crystal & symmetry & case & method & remark & result & experiment \\
\hline
corundum-type titanium(III) oxide & - & -0.5% [11-20] uniaxial strain & LDA & doubtful & density of states within about 0.2 eV of the Fermi level 0.436 states/eV per atom & - \\
Fe2CoNi & P4/mmm, No. 123 & -0.75% [100] uniaxial strain & LDA & - & net magnetic moment 1.69 μB/atom & - \\
Sn2CSi5 & Cmm2 & -1% uniaxial strain along [100] & PET-OMAD-S (machine-learned potential) & - & volume 20.1 Å³/atom & - \\
TaVO5 & P2/m, No. 10 & at p = 15 GPa & PBEsol & - & mean electron effective mass 0.87 m_e & - \\
Cu4GaVO8 & I-4m2, No. 119 & - & PET-OMat-S (machine-learned potential) & - & shear modulus (Hill average) 37.36 GPa; Young's modulus (Hill average) 97.04 GPa; elastic constant C11 265.0 GPa; elastic constant C12 116.5 GPa; elastic constant C13 58.58 GPa; elastic constant C33 46.02 GPa & - \\
Lu2MnO4 & P4/ncc & - & PBE+U & - & calculated gap between filled and empty bands at the mesh's k-points, which can be wider than the band gap (0 if under 0.1 eV) 0.96 eV & - \\
molybdenum ditelluride & - & freestanding sheet & Stillinger-Weber (force field) & without LO-TO splitting & highest zone-center phonon frequency 331 cm-1 & - \\
Bi2RuFeO6 & R3, No. 146 & +2.4% [0001] uniaxial strain & PBEsol & - & net magnetic moment 0.39 μB/atom & - \\
NbZrO4 & P-4m2, No. 115 & under biaxial strain of -0.5% in the (110) plane & PBE & - & density of states within about 0.2 eV of the Fermi level 0.648 states/eV per atom; energy relative to the unstrained cell 0.628 meV/atom; mean in-plane stress, positive in tension -1.660 GPa & - \\
AlB3N4 & Pmm2 & - & PET-MAD-S 1.6 (machine-learned potential) & doubtful: it includes the strain energy of another functional's geometry & formation energy -1.16 eV/atom & - \\
NbHf3O8 & P2/m, No. 10 & +3% [010] uniaxial strain & rSCAN & doubtful & density of states within about 0.4 eV of the Fermi level 0.272 states/eV per atom & - \\
In2GaAs3 & P3m1, No. 156 & under biaxial strain of +1.5% in the (0001) plane & r2SCAN+D4 & - & energy relative to the unstrained cell 4.602 meV/atom; mean in-plane stress, positive in tension 1.833 GPa & - \\
CuCoNi2 & R-3m, No. 166 & - & EAM (force field) & - & volume 11.2 Å³/atom & - \\
cubic cobalt(II,III) oxide & - & - & LDA+U & - & largest spin moment on one atom 2.721 μB & ordered moment 3.02 μB (normal spinel, for Co) \\
Mg2CuO3 & Immm, No. 71 & - & MACE-MPA-0 (machine-learned potential) & without LO-TO splitting & highest zone-center phonon frequency 450 cm-1 & - \\
ZrPtGe & F-43m, No. 216 & - & GLLB-SC & - & calculated band gap 1.61 eV & - \\